trigonal GaAlNP (No. 156) by r2SCAN meta-GGA (remark: without LO-TO splitting) → highest zone-center phonon frequency 731 cm-1
In7Sn3 (C2/m) by SevenNet-0 (machine-learned potential) (remark: doubtful: it relaxed to a cell whose proportions differ from the given one's by over 8%; without LO-TO splitting) → highest zone-center phonon frequency 73 cm-1
Ta4WRe (P4/mmm) by DFT (PBEsol) (remark: without LO-TO splitting) → highest zone-center phonon frequency 202 cm-1
Sr2Cu2HfSe5 (C2/m) by PET-MAD-S 1.6 (machine-learned potential) (remark: without LO-TO splitting) → highest zone-center phonon frequency 210 cm-1
hexagonal BaCu2Si (No. 194) by PET-MAD-S 1.6 (machine-learned potential) (remark: without LO-TO splitting) → highest zone-center phonon frequency 321 cm-1
monoclinic MgZnSi2As4 (No. 7) by DFT (PBEsol) (remark: without LO-TO splitting) → highest zone-center phonon frequency 400 cm-1
Sr4ZnTl (P4/mmm) by HSE06 hybrid DFT (remark: without LO-TO splitting) → highest zone-center phonon frequency 115 cm-1
orthorhombic SrCaCdAsSb (No. 36), +2% uniaxial strain along [100], other dimensions held by r2SCAN meta-GGA (remark: without LO-TO splitting) → highest zone-center phonon frequency 212 cm-1
orthorhombic AuCuGaAl (No. 67) by PET-OMat-S (machine-learned potential) (remark: without LO-TO splitting) → highest zone-center phonon frequency 305 cm-1
Al2SiTe (I-42d), +0.75% shear strain between [001] and [100] by PET-OMat-S (machine-learned potential) (remark: without LO-TO splitting) → highest zone-center phonon frequency 458 cm-1
monoclinic SnGeSe4 (No. 5), -2% uniaxial strain along [100] by r2SCAN meta-GGA (remark: without LO-TO splitting) → highest zone-center phonon frequency 282 cm-1
orthorhombic RbKAuAs (No. 40), at 1.5 GPa by DFT (PBEsol) (remark: without LO-TO splitting) → highest zone-center phonon frequency 221 cm-1
hexagonal Hf2TiMnAl3 (No. 183), +1% uniaxial strain along [11-20] by DFT (PBEsol) (remark: without LO-TO splitting) → highest zone-center phonon frequency 496 cm-1
trigonal NbHf2SiC4 (No. 156) by HSE06 hybrid DFT (remark: without LO-TO splitting) → highest zone-center phonon frequency 731 cm-1
orthorhombic Y2NiZnSi2 (No. 25), at 5 GPa by DFT (PBEsol) (remark: doubtful: it relaxed to a cell whose proportions differ from the given one's by over 8%; without LO-TO splitting) → highest zone-center phonon frequency 379 cm-1
tetragonal K2LiIrCl6 (No. 87) by HSE12s (remark: without LO-TO splitting) → highest zone-center phonon frequency 337 cm-1
tetragonal WO3 (No. 113), -2.25% biaxial strain in the (100) plane by DFT (PBEsol) (remark: without LO-TO splitting) → highest zone-center phonon frequency 1035 cm-1
tetragonal NbAs (No. 109), +1.2% biaxial strain in the (100) plane by SOGGA11 (remark: without LO-TO splitting) → highest zone-center phonon frequency 253 cm-1; vs expt.: unstrained NbAs (non-centrosymmetric body-centred tetragonal (NbAs type), I41md): highest zone-centre phonon 268.2 cm⁻¹ (single crystal, 300 K, polarized micro-Raman)
sinoite (Si2N2O), -0.8% biaxial strain in the (100) plane by DFT (PBEsol) (remark: without LO-TO splitting) → highest zone-center phonon frequency 1050 cm-1
monoclinic Hf2TaMoS4Se4 (No. 12) by r2SCAN+D3(BJ) (remark: not the ground state; without LO-TO splitting) → highest zone-center phonon frequency 335 cm-1
Al5N4P (Imm2) by r2SCAN meta-GGA (remark: without LO-TO splitting) → highest zone-center phonon frequency 781 cm-1
2H-CuAlO2, -0.8% biaxial strain in the (10-10) plane by DFT (PBEsol) (remark: without LO-TO splitting) → highest zone-center phonon frequency 849 cm-1; vs expt.: unstrained CuAlO2 (delafossite, R-3m): highest zone-centre phonon 767 cm⁻¹ (powder, Raman spectroscopy)
cubic Bi2Pt (No. 225) by PET-OMAD-S (machine-learned potential) (remark: without LO-TO splitting) → highest zone-center phonon frequency 97 cm-1
orthorhombic InAlGa2Sb4 (No. 38) by DFT-LDA (remark: without LO-TO splitting) → highest zone-center phonon frequency 318 cm-1
orthorhombic Fr2KTl3Cl6 (No. 38) by DFT (PBEsol) (remark: without LO-TO splitting) → highest zone-center phonon frequency 166 cm-1
rhombohedral CdPbTe2 (No. 166) by DFT-LDA (remark: without LO-TO splitting) → highest zone-center phonon frequency 116 cm-1
cubic Pd3Rh (No. 221), on the lattice of Pd3Ag by vdW-DF2 (remark: without LO-TO splitting) → highest zone-center phonon frequency 159 cm-1
monoclinic MgAgSe2O6 (No. 12), -1.2% uniaxial strain along [100] by DFT (PBEsol) (remark: without LO-TO splitting) → highest zone-center phonon frequency 894 cm-1
rhombohedral Hg3ZnSe4 (No. 160), +2% biaxial strain in the (11-20) plane by MACE-MPA-0 (machine-learned potential) (remark: without LO-TO splitting) → highest zone-center phonon frequency 188 cm-1
rhombohedral ScZn2SbO6 (No. 146), +1.2% uniaxial strain along [0001] by DFT (PBEsol) (remark: without LO-TO splitting) → highest zone-center phonon frequency 691 cm-1
rhombohedral Pb2STe (No. 166), at 2 GPa by rVV10 (remark: without LO-TO splitting) → highest zone-center phonon frequency 171 cm-1
hexagonal Al5C3N (No. 186), +2% biaxial strain in the (0001) plane, other dimensions held by r2SCAN meta-GGA (remark: without LO-TO splitting) → highest zone-center phonon frequency 881 cm-1; vs expt.: unstrained Al5C3N (P63mc): highest zone-centre phonon 855 cm⁻¹ (powder, Raman backscattering)